DFT results

| Formula | Space group | Case | Method | Remark | Result | experimental value |
|---|---|---|---|---|---|---|
| tetragonal TiNbCo₄Al₂ | P4/mmm | - | GGA-PBE | - | ΔE_f -0.53 eV/atom | - |
| CrO3 | Ama2 | - | PBE+D3(BJ) | - | average volume per atom 14.6 A^3/atom | volume = 14.71 Å³/atom (diffraction) |
| tetragonal ordered Ge₀.₂Sn₀.₈S | I4/mmm | - | GGA-PBEsol | - | theoretical density 5.141 g/cm3; average nearest-neighbor distance ⟨d_NN⟩ 2.732 Å; a-axis lattice constant 4.010 Å; lattice parameter c 28.43 Å; Ge-site bond length averaged over the 6 nearest neighbours 2.776 Å | - |
| NbZr2Al3N6 | P3m1 | - | r²SCAN | - | average volume per atom 10.1 A^3/atom | - |
| orthorhombic TiMo₃N₂ | Imm2 | - | r²SCAN | - | a-axis lattice constant 4.239 Å; lattice parameter b 4.261 Å; lattice parameter c 7.924 Å; theoretical density 8.441 g/cm3; average nearest-neighbor distance ⟨d_NN⟩ 2.092 Å | - |
| CdGeSeTe | R3m | on the lattice of CdSnSeTe | GGA-PBE | - | average nearest-neighbor distance ⟨d_NN⟩ 2.821 Å; Ge-site bond length averaged over the 6 nearest neighbours 3.057 Å | - |
| MgNiO2 | R-3m | - | LDA | doubtful: it includes the strain energy of another functional's geometry | ΔE_f -1.87 eV/atom | - |
| HfZr3S8 | Amm2 | - | SevenNet-0 (machine-learned potential) | - | lowest optical-branch frequency at the BZ center (negative for an imaginary mode) 65.66 cm⁻¹ | - |
| TlI (thallium iodide) | - | two-dimensional structure, under an in-plane biaxial strain of +4.5% | PBE0@PBE | - | ionization potential (IP) 6.50 eV | - |
| BaSrZr2O6 | Imm2 | - | GGA-PBEsol | - | theoretical energy gap 3.49 eV | - |
| tetragonal CsAgO | I4/mmm | uniaxial [100] strain of +1.5%, laterally clamped | GGA-PBEsol | - | strain energy per atom 0.577 meV/atom; uniaxial stress (+ tensile, − compressive) 0.609 GPa | - |
| monoclinic HfGeTi₂O₈ | P2 | at the lattice parameters of HfZrTi₂O₈ | GGA-PBEsol | - | theoretical E_g (direct) 2.714 eV | - |